Calculated properties

At the HSE06+D3 level, AgNCO in Cmcm ((010) in-plane biaxial strain of +0.8%) (remark: doubtful: it relaxed to a cell whose proportions differ from the given one's by over 8%) shows a theoretical smallest direct gap of 3.756 eV, an E_strain of -0.016 meV atom⁻¹ and an avg. in-plane stress (+ = tension) of 0.231 GPa.
At the LDA level, Sn2ZrCaO7 in C2 shows a theoretical smallest direct gap of 2.892 eV.
At the PBE0 level, Sr4N2HCl in R-3m shows a theoretical smallest direct gap of 3.644 eV, a Voigt–Reuss–Hill shear modulus of 30.99 GPa, a Young's modulus E in the Hill approximation of 76.22 GPa, a stiffness matrix element C11 of 104.0 GPa, a stiffness matrix element C12 of 29.79 GPa and a stiffness matrix element C13 of 21.74 GPa.
According to mTASK, SnAlBaH in P3m1 has a theoretical smallest direct gap of 1.913 eV.
At the r2SCAN+D3(BJ)-ATM level, titanium orthosilicate in Pnc2 shows a theoretical smallest direct gap of 3.153 eV.
According to HSE06, BaAs2B2O7 in R32 (at the lattice parameters of BaSb2B2O7) has a theoretical smallest direct gap of 5.532 eV.
According to PBEsol, PtBa2Se in R-3m has a theoretical smallest direct gap of 1.413 eV.
At the GAM level, Ga7P5As2 in R3m shows a theoretical smallest direct gap of 1.050 eV.
At the HSE06 level, potassium tungstate in I-42m shows a theoretical smallest direct gap of 5.972 eV.
At the HSE06 level, Mg2BaAs2 in Fddd (at the lattice parameters of BaMg2P2) shows a theoretical smallest direct gap of 1.406 eV.
According to DD-r2SCANH, ordered Sn0.5Ge0.5O2 in Pmmm (uniaxial [100] strain of +4.5%) has a theoretical smallest direct gap of 3.432 eV.
At the GW (G₀W₀@HSE06) level, AgCuZnTiSe4 in I-4 shows a theoretical smallest direct gap of 2.131 eV.
According to SCAN, B2CS in I-42d has a theoretical smallest direct gap of 1.647 eV.
At the DD-r2SCANH level, ordered Ga0.4Al0.6N in Imm2 shows a theoretical smallest direct gap of 4.885 eV. Experiment gives Ga0.4Al0.6N (alloy, wurtzite, P63mc) a band gap of 4.72 eV (film, 295 K, optical transmission).
At the GLLB-SC level, Zn2STe in P3m1 (+3% uniaxial strain along [0001]) shows a theoretical smallest direct gap of 0.621 eV.
According to PBE0, Al2B6N5P3 in P3m1 ((0001) in-plane biaxial strain of -1.5%) has a theoretical smallest direct gap of 2.595 eV.